Simulation summary

DFT-r2SCAN predicts that TlRuO3 (Pm-3m) has a maximum local moment m$_{max}$ of 1.02 Bohr magnetons, a spontaneous magnetization of 0.00 T, an absolute DOS spin polarization at E$_{F}$ of 0.0 % and an energy by which FM order is favored over the best competing order of -32 meV per magnetic atom.

r²SCAN+rVV10 predicts that CuNb$_{3}$Se$_{6}$ (P6$_{3}$22) (remark: the magnetic order is undecided) has a maximum local moment m$_{max}$ of 0.27 Bohr magnetons, a spontaneous magnetization of 0.00 T, an absolute DOS spin polarization at E$_{F}$ of 0.0 % and an energy by which FM order is favored over the best competing order of -3 meV per magnetic atom.

DFT-r2SCAN predicts that TlCr3O8 (C2/m) has a maximum local moment m$_{max}$ of 2.20 Bohr magnetons, a spontaneous magnetization of 0.00 T and an energy by which FM order is favored over the best competing order of -19 meV per magnetic atom.

DFT-HSE06 predicts that K$_{2}$FeIO$_{6}$ (R-3m) has a maximum local moment m$_{max}$ of 3.97 Bohr magnetons and a spontaneous magnetization of 0.00 T.

DFT-HSE06 gives Ca$_{2}$CrO$_{3}$ (Immm) a maximum local moment m$_{max}$ of 2.71 Bohr magnetons, a spontaneous magnetization of 0.00 T and an energy by which FM order is favored over the best competing order of -308 meV per magnetic atom.

r²SCAN+rVV10 predicts that Li$_{2}$PdTe$_{2}$ (P-3m1) has a maximum local moment m$_{max}$ of 0.72 Bohr magnetons, a spontaneous magnetization of 0.00 T and an energy by which FM order is favored over the best competing order of -81 meV per magnetic atom.

r²SCAN+U gives K$_{4}$V$_{7}$O$_{16}$ (Cm) (remark: the magnetic order is undecided) a maximum local moment m$_{max}$ of 1.44 Bohr magnetons, a spontaneous magnetization of 0.07 T and an energy by which FM order is favored over the best competing order of -3 meV per magnetic atom.

DFT-r2SCAN gives La$_{2}$MnNi$_{9}$ (Cmmm) a maximum local moment m$_{max}$ of 3.59 Bohr magnetons, a spontaneous magnetization of 0.44 T, an absolute DOS spin polarization at E$_{F}$ of 51 % and an energy by which FM order is favored over the best competing order of 23.1 meV per magnetic atom.

r²SCAN+U predicts that Rb$_{3}$NiO$_{2}$(O$_{2}$)$_{2}$ (P-1) has a maximum local moment m$_{max}$ of 0.78 Bohr magnetons, a spontaneous magnetization of 0.06 T and an energy by which FM order is favored over the best competing order of -5 meV per magnetic atom.

r²SCAN+rVV10 gives SrVHO$_{2}$ (P4/mmm) a maximum local moment m$_{max}$ of 1.25 Bohr magnetons, a spontaneous magnetization of 0.00 T and an energy by which FM order is favored over the best competing order of -154 meV per magnetic atom. Experiment gives it an ordered moment of 1.56 μB (for V).

DFT-r2SCAN gives GdFe$_{6}$Al$_{6}$ (Immm) a maximum local moment m$_{max}$ of 7.23 Bohr magnetons, a spontaneous magnetization of 0.33 T, an absolute DOS spin polarization at E$_{F}$ of 0.0 % and an energy by which FM order is favored over the best competing order of -35 meV per magnetic atom. In experiments on Gd(Fe0.50Al0.50)12 (alloy, ThMn12 type, I4/mmm), the saturation moment per atom is 0.162 μB (300 K, magnetization).

DFT-r2SCAN gives Ag2MnWO6 (Fm-3m, cubic) a maximum local moment m$_{max}$ of 2.32 Bohr magnetons, a spontaneous magnetization of 0.00 T and an energy by which FM order is favored over the best competing order of -50 meV per magnetic atom.

r²SCAN+rVV10 predicts that K2Tl4Cu3Cl10 (Pmm2) (remark: the magnetic order is undecided) has a maximum local moment m$_{max}$ of 0.26 Bohr magnetons, a spontaneous magnetization of 0.02 T, an absolute DOS spin polarization at E$_{F}$ of 99 % and an energy by which FM order is favored over the best competing order of 0.0 meV per magnetic atom.

r²SCAN+rVV10 gives CsNiCrCl6 (Cmc21) a maximum local moment m$_{max}$ of 2.60 Bohr magnetons, a spontaneous magnetization of 0.00 T and an energy by which FM order is favored over the best competing order of -1 meV per magnetic atom.

DFT-r2SCAN predicts that Fe3Sn (Pm-3m) has a maximum local moment m$_{max}$ of 2.81 Bohr magnetons, a spontaneous magnetization of 1.65 T and an absolute DOS spin polarization at E$_{F}$ of 14 %. Experimentally, Fe3Sn (P63/mmc) has an ordered moment of 2.2 μB (for Fe, saturation magnetisation) and a saturation magnetisation of 1.48 T (300 K).

DFT-r2SCAN predicts that Hf$_{2}$Zr$_{3}$Cu$_{3}$ (P6$_{3}$/mcm) has a maximum local moment m$_{max}$ of 0.20 Bohr magnetons, a spontaneous magnetization of 0.12 T, an absolute DOS spin polarization at E$_{F}$ of 2 % and an energy by which FM order is favored over the best competing order of 4 meV per magnetic atom.

r²SCAN+U+rVV10 gives Fe(OH)3·H2O (Pc) a maximum local moment m$_{max}$ of 4.00 Bohr magnetons, a spontaneous magnetization of 0.00 T and an energy by which FM order is favored over the best competing order of -116 meV per magnetic atom.

r²SCAN+rVV10 predicts that LiMnBi (P4/nmm) has a maximum local moment m$_{max}$ of 4.12 Bohr magnetons, a spontaneous magnetization of 0.00 T and an energy by which FM order is favored over the best competing order of -261 meV per magnetic atom.

r²SCAN+U gives TlFe(PO$_{4}$)$_{2}$ (C2/m) a maximum local moment m$_{max}$ of 4.00 Bohr magnetons, a spontaneous magnetization of 0.00 T and an energy by which FM order is favored over the best competing order of -7 meV per magnetic atom.

r²SCAN+U+rVV10 predicts that TlVHBr$_{2}$ (C2) has a maximum local moment m$_{max}$ of 1.90 Bohr magnetons, a spontaneous magnetization of 0.00 T and an energy by which FM order is favored over the best competing order of -170.4 meV per magnetic atom.

DFT-r2SCAN predicts that Ra$_{2}$N$_{2}$(CN$_{2}$) (C2/m) (remark: the magnetic order is undecided) has a maximum local moment m$_{max}$ of 0.06 Bohr magnetons, a spontaneous magnetization of 0.03 T, an absolute DOS spin polarization at E$_{F}$ of 20 % and an energy by which FM order is favored over the best competing order of 1 meV per magnetic atom.

DFT-r2SCAN gives TiTe (P6$_{3}$/mmc) a maximum local moment m$_{max}$ of 1.33 Bohr magnetons, a spontaneous magnetization of 0.00 T, an absolute DOS spin polarization at E$_{F}$ of 0.0 % and an energy by which FM order is favored over the best competing order of -89 meV per magnetic atom.

r²SCAN+rVV10 predicts that K$_{2}$MoCl$_{6}$ (I4/mmm) has a maximum local moment m$_{max}$ of 1.33 Bohr magnetons, a spontaneous magnetization of 0.00 T and an energy by which FM order is favored over the best competing order of -11 meV per magnetic atom.

r²SCAN+U gives CrP$_{2}$O$_{6}$ (C2) (remark: the magnetic order is undecided) a maximum local moment m$_{max}$ of 3.05 Bohr magnetons, a spontaneous magnetization of 0.31 T and an energy by which FM order is favored over the best competing order of 0.0 meV per magnetic atom.